According to r2SCAN, the (131) surface plane of orthorhombic SrCe2O4 (space group Cmcm, no. 63) has a surface energy of 0.8 J m⁻².

According to r2SCAN, monoclinic PbCd2HfO6 (space group P21/c, no. 14) has a calculated energy band gap of 1.9 eV.

At the r2SCAN level, orthorhombic Li2Cu8Mg2As4S13 (space group I222, no. 23) shows a formation energy from the elements of -0.6 eV per atom.

At the r2SCAN level, monoclinic Zr6C2N (space group C2/m, no. 12) shows a shear modulus of elasticity of 41 GPa and an E of 112 GPa.

According to r2SCAN+rVV10, tetragonal CaSnSe2 (space group P4/mmm, no. 123) has a formation energy from the elements of -1.4 eV per atom.

According to r2SCAN, La4Pt6O19 (space group P-3m1) has a shear modulus of elasticity of 62 GPa and an E of 160 GPa.

At the r2SCAN level, the (001) surface of Zr3Se (space group P42/n) shows a surface energy of 1.5 J m⁻².

According to r2SCAN, Rb2CaHgF6 (space group R3) has a calculated energy band gap of 3.9 eV.

According to r2SCAN, RaCu2GeSe2S2 (space group P3121) has a magnetization M of 0.0 μ_B/atom.

At the r2SCAN+rVV10 level, tetragonal Sr3SiO5 (space group P4/ncc, no. 130) shows a cell volume per atom of 14 A^3/atom. When it is measured, the volume is 14.45 Å³/atom (diffraction).

At the HSE06 level, β-As2Te3 (space group R-3m) shows a calculated energy band gap of 0.4 eV. Measurements on As2Te3 (monoclinic, C2/m) find a band gap of 1.0 eV (0 K).

At the r2SCAN level, the (112) surface plane of tetragonal ZrSb2 (space group I4/mcm, no. 140) shows a surface energy of 0.9 J m⁻².